Calculated properties

According to PBEsol, at 300 K with vibrations, YCuSi (space group P63/mmc) has a PBEsol volume at 300 K including vibrational effects of 18.18 Å^3/atom. When it is measured, the volume is 18.49 Å³/atom (diffraction).
According to r2SCAN+rVV10, KRhI4 (space group P2/c) has a magnetic moment per atom of 0.0 μB per atom.
According to PET-MAD, Hf3Pt4 (space group R-3) (temperature: 1200) has a mean linear thermal expansion coefficient from 300 to 1200 K by molecular dynamics with a universal interatomic potential of 11.0 ppm/°C.
At the PBE level, WFe3B2 (space group P6/mmm) shows a magnetic moment per atom of 0.0 μB per atom.
According to HSE06, PbI2 (space group Fd-3m) has a theoretical band gap of 3.4 eV. As measured, PbI2 (P-3m1) has a band gap of 2.4 eV (approximate).
According to r2SCAN, TiMn4BeGa2 (space group R3m) has a magnetic moment per atom of 0.6 μB per atom.
At the HSE06 level, LuPaO4 (space group C2/m) shows a theoretical smallest valence-to-conduction band separation at the same k-point of 4.70 eV.
According to r2SCAN, HoAgSe2 (space group I-42d) has a D_calc of 5.95 g/cm3 and an energy above the convex hull of competing phases of 198 meV/atom. Measurements on HoAgSe2 (tetragonal, AgYbS2 type, I41md) find a density of 7.42 g/cm³ (X-ray).
According to r2SCAN+rVV10, USbN (space group P4/nmm) has a D_calc of 9.81 g/cm3, an energy above the convex hull of competing phases of 65 meV/atom, a cohesive energy (E_coh) of 5.71 eV per atom and an electronic density of states at the Fermi level N(E_F) of 0.20 per eV per atom.
At the PBE level, TaWB2 (space group Pmmn) shows a formation energy per atom of -0.6 eV per atom.
According to r2SCAN+rVV10, CuZn2GaTe4 (space group Pmn21) has a formation energy per atom of -0.4 eV per atom.
At the r2SCANh level, SrNbO2N (space group Pmc21) shows a theoretical band gap of 2.6 eV. When SrNbO2N (phase not stated) is measured, the band gap is 1.8 eV.
According to HSE06, Cs2GeSe3 (space group C2/m) has a theoretical band gap of 2.7 eV.
According to r2SCAN, BeCo2O4 (space group Fd-3m) has a theoretical smallest valence-to-conduction band separation at the same k-point of 1.78 eV.
According to r2SCAN+rVV10, NaTlTeSe2 (space group Cmc21) has a magnetic moment per atom of 0.0 μB per atom.
At the r2SCAN level, Pt2CdZnGa2 (space group P4/nmm) shows a volume of 18 Å^3/atom.